compound & symmetry & case & functional & remark & result \\
\hline
Mg2HfPd2 & I4/mmm, no. 139 & (0 0 1) face, sites: 2 & RPA, on RPBE's structures & - & ΔE_H* (RPA) -0.21 eV; CO adsorption energy (RPA) -0.57 eV; adsorption energy difference (H minus CO) in the random phase approximation 0.36 eV \\
Ca8Ti7H4O20 & P1 & - & r2SCAN+U & - & volume per atom 12 Å³ per atom \\
CaCdBe(SO4)F4 & I-4m2 & - & r2SCAN meta-GGA & - & net magnetic moment μ 0.0 μB per atom \\
V3Be2Si & Cmcm, no. 63 & (1 1 2) face & r2SCAN meta-GGA & - & E_surf 2.9 J m⁻² \\
Ti3Ru3AlBi & I-4m2, no. 119 & - & r2SCAN meta-GGA & - & formation energy from the elements -0.6 eV/atom \\
Y2MgGeO6 & P21/c, no. 14 & - & HSE06 hybrid DFT & - & calculated band gap 6.7 eV \\
BiCu16Zn8Si7Te31I & Cm, no. 8 & - & HSEsol & - & volume per atom 26 Å³ per atom \\
ordered WIrIn0.75Ga0.25 & P-43m, no. 215 & - & DFT (PBEsol) & - & density 14.50 g cm⁻³; signed distance to the hull of all other phases (positive above) 335 meV/atom; N(EF) 0.03 per eV per atom \\
Ba3SnSi3Se & R3c & (11-26) surface & r2SCAN+rVV10 & perhaps lowered by a distortion & E_surf 0.6 J m⁻² \\
Mg2ZnO3 & I4/mmm & (110) surface & r2SCAN meta-GGA & - & E_surf 1.0 J m⁻² \\
Y14H3O14F11 & R3 & site: Y1 & PBEsol ΔSCF, scaled to measurement & - & estimated position of the lowest-energy 4f–5d absorption of trivalent cerium 2.86 eV \\
Mg5O4F2 & P-3m1, no. 164 & - & r2SCAN meta-GGA & - & net magnetic moment μ 0.0 μB per atom \\